Simulation summary

1. Ag$_2$VPO$_6$ [No. 12], under 6 GPa: DFT (r2SCAN) lattice parameter a 11.92 Å, unit cell dimension b 6.189 Å, length of lattice vector c 6.170 Å, density 5.748 g/cm3, mean NN distance 1.705 Å, shortest P–X distance (X in the first shell) 1.520 Å; vs measured: Ag2VPO6 (C2/m): a = 12.431, b = 6.298, c = 6.3 Å (single crystal, single-crystal X-ray diffraction, on the paper's own axes)
2. Al$_4$NAs$_3$ [No. 38], +1% equibiaxial strain in (010): DFT (r2SCAN) lattice parameter a 3.821 Å, unit cell dimension b 7.562 Å, length of lattice vector c 10.77 Å, density 3.700 g/cm3, mean NN distance 2.195 Å, shortest As–X distance (X in the first shell) 2.356 Å
3. Nb$_3$MoRu$_2$ [No. 65]: DFT (r2SCAN) lattice parameter a 4.484 Å, unit cell dimension b 13.48 Å, length of lattice vector c 3.183 Å, density 9.955 g/cm3, mean NN distance 2.737 Å, shortest Nb–X distance (X in the first shell) 2.723 Å
4. CsCdBiBr$_6$ [No. 149]: DFT (r2SCAN) lattice parameter a 7.314 Å, length of lattice vector c 8.151 Å, density 4.105 g/cm3, mean NN distance 2.897 Å
5. Ge$_3$Sn$_6$C [No. 160]: DFT (r2SCAN) lattice parameter a 4.248 Å, length of lattice vector c 52.79 Å, density 5.690 g/cm3, mean NN distance 2.506 Å, shortest C–X distance (X in the first shell) 2.186 Å, longest C–neighbour distance in the first coordination sphere 2.186 Å
6. Fe2RuAl3 [P4/mmm]: DFT-PBEsol lattice parameter a 2.904 Å, length of lattice vector c 8.626 Å, density 6.703 g/cm3, mean NN distance 2.493 Å
7. RuRh5 [P2/m]: DFT (r2SCAN) lattice parameter a 3.795 Å, unit cell dimension b 3.800 Å, length of lattice vector c 5.997 Å, density 12.46 g/cm3, mean NN distance 2.661 Å, mean Ru–neighbor distance (12 nearest neighbors) 2.672 Å
8. silicon diselenide [No. 122], under 3 GPa: DFT (r2SCAN) lattice parameter a 5.556 Å, length of lattice vector c 9.279 Å, density 4.313 g/cm3, mean NN distance 2.272 Å, shortest Se–X distance (X in the first shell) 2.272 Å, longest Se–neighbour distance in the first coordination sphere 2.272 Å; vs measured: SiSe2 (phase not stated) at ambient pressure: density = 3.665 g/cm³
9. ordered In$_{0.5}$Al$_{0.5}$P$_{0.25}$As$_{0.75}$ [No. 115]: hybrid DFT (HSE06) lattice parameter a 4.128 Å, length of lattice vector c 11.69 Å, density 4.496 g/cm3, mean NN distance 2.502 Å, shortest P–X distance (X in the first shell) 2.547 Å, longest P–neighbour distance in the first coordination sphere 2.547 Å
10. Cs$_2$LiAlCl$_6$ [No. 225], +1.5% equibiaxial strain in (111): hybrid DFT (HSE06) lattice parameter a 10.23 Å, density 3.177 g/cm3, mean NN distance 2.644 Å, shortest Al–X distance (X in the first shell) 2.357 Å, longest Al–neighbour distance in the first coordination sphere 2.357 Å, relative change in the (111) interplanar spacing -0.650 %
11. α-copper gallium oxide, uniaxially strained by +0.8% along [0001]: DFT (r2SCAN) lattice parameter a 2.959 Å, length of lattice vector c 17.29 Å, density 6.281 g/cm3, mean NN distance 1.894 Å, shortest Cu–X distance (X in the first shell) 1.862 Å, longest Cu–neighbour distance in the first coordination sphere 1.862 Å; vs measured: unstrained CuGaO2 (3-layer polytype, R-3m): a = 2.97, c = 17.17 Å (powder); unstrained CuGaO2 (R-3m): density = 6.034 g/cm³ (X-ray)
12. HfRu$_3$B [No. 221]: DFT (r2SCAN) lattice parameter a 4.091 Å, density 11.95 g/cm3, mean NN distance 2.215 Å